First-principles data

## MnAu2 (space group #139)
PBEsol results
magnetic moment per atom: 1.33 Bohr magnetons per atom
experiment: saturation moment per atom = 1.16 μB (tetragonal, in a saturating field, field-induced ferromagnetic state, extrapolated to infinite field and 0 K, magnetization)

## MgZn5O6 (space group #8)
SevenNet-0 (machine-learned potential) results
G_Hill: 40.56 GPa
polycrystalline Young's modulus (Hill): 110.3 GPa

## NbSiC2 (space group #156)
PBEsol results
density of states within about 0.4 eV of the Fermi energy: 0.284 states/eV per atom

## CuZn5O6 (space group Cm)
PBEsol+U results
magnetic moment per atom: 0.08 Bohr magnetons per atom

## Na2LiCo3O6 (space group C2/m), -1.5% biaxial strain in the (001) plane
PBE results
lattice parameter a: 12.94 Å
b-axis length: 2.862 Å
lattice parameter c: 6.130 Å
ρ: 4.961 g/cm^3
avg. NN distance rNN: 1.997 Å
shortest bond length from O to its first coordination sphere: 1.922 Å

## TiMo2SnS8 (space group #12)
r²SCAN results
density of states within about 0.4 eV of the Fermi energy: 0.476 states/eV per atom

## HfSiC2 (space group #160), +2.25% biaxial strain in the (0001) plane, other dimensions held
WC results
theoretical smallest direct gap: 1.285 eV

## Na2H2OSe (space group #6), at 8 GPa
PET-MAD-S 1.6 (machine-learned potential) results
average volume per atom: 12.5 Å³/atom

## silver difluoride (space group #14)
PET-MAD-S 1.6 (machine-learned potential) results
remark: doubtful: it includes the strain energy of another functional's geometry
formation energy per atom: -1.30 eV per atom
experiment: AgF2 (Pbca): formation enthalpy = -354 kJ/mol (298.15 K)

## ScVSe2Te2 (space group #187), +2% biaxial strain in the (0001) plane
PBE+D3(BJ) results
magnetic moment per atom: 0.15 Bohr magnetons per atom

## Rb2PtH4 (space group #139)
HSE06 results
theoretical smallest direct gap: 3.769 eV

## SiC3 (space group #115)
PBEsol results
lowest optical phonon frequency at Γ (imaginary shown as negative): 469.9 cm^-1
ε∞ (isotropic average): 7.202
long-wavelength refractive index n∞ averaged over polarisation directions: 2.684

## wurtzite cadmium(II) selenide, +3% uniaxial strain along [0001], other dimensions held
PBE+D3 results
lowest optical phonon frequency at Γ (imaginary shown as negative): 29.37 cm^-1

## ZrSn3S8, sheet
LDA results
theoretical electronic band gap: 0.60 eV

## GeSi6C7 (space group #160), +1% uniaxial strain along [11-20], other dimensions held
PET-OMAD-S (machine-learned potential) results
total energy per atom referenced to zero strain: 1.441 meV per atom
σ (uniaxial, tension positive): 4.391 GPa

## Ba3ZrSn2O9 (space group P4/mmm)
vdW-DF-cx results
formation energy per atom: -2.91 eV per atom

## Nb2ZrRe (space group #10)
r²SCAN results
density of states within about 0.2 eV of the Fermi energy: 0.932 states/eV per atom
mean Fermi velocity ⟨vF⟩: 4.570 10⁵ m/s

## C (space group Fd-3m)
non-SCC DFTB (tight binding) results
average volume per atom: 5.7 Å³/atom
experiment: volume = 5.67 Å³/atom (293 K, diffraction)

## Sr2HfZrO6 (space group #123)
r²SCAN results
formation energy per atom: -3.58 eV per atom

## Sc3Al2N5 (space group C2/m)
LDA results
remark: doubtful: it includes the strain energy of another functional's geometry
formation energy per atom: -2.00 eV per atom

## manganese gallium nitride (space group #221), -0.8% biaxial strain in the (001) plane
PBEsol results
theoretical electronic band gap: 0.00 eV

## BaSrHfSnO6 (space group #216)
TPSS results
remark: doubtful
reciprocal of the direction-averaged inverse hole effective mass: 1.174 m0

## 1T-SnSe2 (space group P-3m1), +0.75% uniaxial strain along [11-20]
GW (G0W0 from PBE) results
theoretical smallest direct gap: 1.226 eV
experiment: unstrained SnSe2 (CdI2 type, P-3m1): smallest direct gap = 1.62 eV (single crystal, 300 K, forbidden direct transitions, optical absorption edge)

## InFeNiO4 (space group R3m)
PBE results
electron spin polarization in an energy window around EF: -14.29 %